{"formula": "SnY6S4", "sg": "Cmcm", "xc": "DFT-r2SCAN", "total magnetic moment per atom [Bohr magnetons per atom]": 0.00}
{"formula": "Ag2Te4O11(001) surface", "sg": "P-1", "xc": "band alignment (HSE06, as a correction to r2SCAN)", "ΔEc relative to InP (HSE06) [eV]": 0.51, "Ev(InP) − Ev at the HSE06 level [eV]": 1.04, "HSE06 barrier min(Φe, Φh) for injection from InP at the most stable surface [eV]": 0.51}
{"formula": "MgSr2H6", "sg": "P-3m1", "xc": "DFT-r2SCAN", "mass per unit volume [g cm⁻³]": 3.15, "ΔE vs. competing phases [meV/atom]": 5, "atomization energy per atom [eV atom⁻¹]": 2.69}
{"formula": "AgAlTe2", "sg": "P-4m2", "xc": "DFT-r2SCAN", "mean atomic volume [A^3/atom]": 30.7, "measured": "AgAlTe2 (I-42d): volume = 29.31 Å³/atom (diffraction)"}
{"formula": "MnHfSb2", "sg": "P-3m1", "xc": "DFT-r2SCAN", "B0 [GPa]": 68}
{"formula": "AlMg8(100) surface", "sg": "I4/mmm", "xc": "r2SCAN+rVV10", "surface energy [J/m^2]": 0.87}
{"formula": "NbMo2Ga2", "sg": "P4/mbm", "case": "(211) surface", "xc": "r2SCAN+rVV10", "surface energy [J/m^2]": 2.29}
{"formula": "Sc3BiTe2(103) surface", "sg": "Immm", "xc": "r2SCAN+rVV10", "surface energy [J/m^2]": 0.54}
{"formula": "In2Sr3P4", "sg": "Pnnm", "xc": "DFT-r2SCAN", "mass per unit volume [g cm⁻³]": 4.20, "ΔE vs. competing phases [meV/atom]": -14, "atomization energy per atom [eV atom⁻¹]": 3.66, "measured": "density = 4.28 g/cm³ (orthorhombic, X-ray density)"}
{"formula": "InPd2Ca2", "sg": "C2/c", "xc": "r2SCAN+rVV10", "mass per unit volume [g cm⁻³]": 6.00, "ΔE vs. competing phases [meV/atom]": -35, "atomization energy per atom [eV atom⁻¹]": 3.94, "DOS(EF) [per eV per atom]": 0.28}
{"formula": "CrV(221) surface", "sg": "Pm-3m", "case": "NSP calculation", "xc": "DFT-PBEsol", "surface energy [J/m^2]": 3.51}
{"formula": "Zr5Pb4BaO15", "sg": "Cm", "xc": "DFT-r2SCAN", "G-modulus [GPa]": 63, "Young's modulus of elasticity [GPa]": 163}